Simulation summary

Formula; Space group; System; Method; Result; observed
NbAs; #109; constrained to the NbP lattice; DFT (PBEsol); "elastic stiffness coefficient c44 99.75 GPa; Poisson's ratio (Voigt–Reuss–Hill average) 0.318; polycrystalline longitudinal sound velocity 6.848 km s⁻¹; transverse sound velocity v_t of the polycrystalline aggregate 3.540 km s⁻¹; elastic-constant Debye temperature T_D 472.8 K"; unstrained NbAs (Weyl semimetal phase, I41md): Debye temperature 450 K (single crystal, calorimetric, thermal relaxation calorimetry)
TiBiFe₂O₆; #146; -; DFT (PBE); volume 12 Å^3/atom; -